We ran r²SCAN+rVV10 on monoclinic KTl2NpCl8 (P2/m, No. 10) and found that its magnitude of the Np spin magnetic moment with spin-orbit coupling is 2.65 μ_B and its total spin magnetic moment with spin-orbit coupling is 1.88 μB per formula unit.

We ran r²SCAN on tetragonal Ta14Pt (P42/mnm, No. 136) and found that its plasma frequency is 1.83 eV, its square root of the mean-square Fermi velocity is 1.94 ×10⁵ m/s, its resistivity–mean free path product (ρλ) is 31.5 ×10⁻¹⁶ Ω m², its ω_p,min is 1.63 eV, its largest principal plasma frequency is 1.92 eV and its product of bulk resistivity and mean free path (ρ_0λ) along the optimal axis is 29.6 ×10⁻¹⁶ Ω m².

We ran r²SCAN on rhombohedral Ag6RhF8 (R-3m, No. 166) and found that its mean atoms-in-molecules (AIM) charge on Ag is 0.61 e, its mean atoms-in-molecules (AIM) charge on Rh is 1.71 e and its mean atoms-in-molecules (AIM) charge on F is -0.67 e.

When triclinic CaVF6 (P-1, No. 2) is calculated with r²SCAN+U, the effective mass of conduction electrons along a direction inclined 38° to the reciprocal lattice vector a* is 12 m0, the electron effective mass at 17° from the normal to the ac plane is 19 m0 and the electron effective mass at 26° from the a axis is 27 m0.

Measurements on C5H9N3O (P21/c) find a volume of 8.61 Å³/atom (294 K, diffraction). We ran r²SCAN+rVV10 on C5H9N3O (P21/c) and found that its cell volume per atom is 7.9 A^3/atom.

We ran r²SCAN on tetragonal Sc2CoSn2 (I41/amd, No. 141) and found that its main component V_zz of the EFG tensor at Sc is 3.26 ×10²¹ V/m², its quadrupole asymmetry parameter for scandium is 0.81, its absolute value of eQV_zz/h at the scandium nucleus is 17.4 MHz, its highest pure quadrupole resonance frequency of scandium is 3.46 MHz, its main component V_zz of the EFG tensor at Co is 3.52 ×10²¹ V/m² and its quadrupole asymmetry parameter for cobalt is 0.00.

When Sr3FeTiO7 (I4mm) is calculated with r²SCAN+U, the CIELAB lightness L* is 49, the a* (CIELAB colour) is -1, the CIE 1976 b* coordinate is -6 and the C*_ab is 6.

When tetragonal TiMnAl6 (P4/mmm, No. 123) is calculated with r²SCAN, the CIELAB lightness L* is 82, the a* (CIELAB colour) is -3, the CIE 1976 b* coordinate is 1 and the C*_ab is 3.

Measurements on SrHAsO4 (phase not stated) find a formation enthalpy of -1443 kJ/mol, or -2.137 eV/atom (298.15 K). We ran r²SCAN on monoclinic SrHAsO4 (P2/c, No. 13) and found that its E_f is -2.00 eV/atom.

When orthorhombic BaSr6Mg6 (Immm, No. 71) is calculated with r²SCAN, the E_f is 0.01 eV/atom.

We ran r²SCAN+U on monoclinic Mn5VO8 (C2/m, No. 12) and found that its m_e*[010] is 3.0 m0 and its conduction-band effective mass at 2° from the c axis is 12 m0.

We ran r²SCAN on Mn2CoPt8 (C2/m) and found that its DOS(E_F) is 0.72 per eV per atom.